DFT results

[rev-vdW-DF2] monoclinic InGa5Te3Se3 [Cm, no. 8]: calculated smallest direct gap = 0.703 eV
[hybrid DFT (HSE06)] triclinic ZnBiAsO5 [P-1, no. 2], in the MnBiAsO5 lattice: calculated smallest direct gap = 4.858 eV
[DFT (PBEsol)] 87R-silicon carbide, +2.4% biaxial strain parallel to (0001), zero out-of-plane strain: calculated smallest direct gap = 2.954 eV; vs observed: unstrained SiC (3C, F-43m): smallest direct gap 6.0 eV (298 K)
[DD-RSH-CAM] K2Ti4O9 [C2/m], +2.4% uniaxial strain along [010]: calculated smallest direct gap = 6.647 eV; vs observed: unstrained K2Ti4O9 (C2/m): band gap 3.54 eV (optical absorption edge)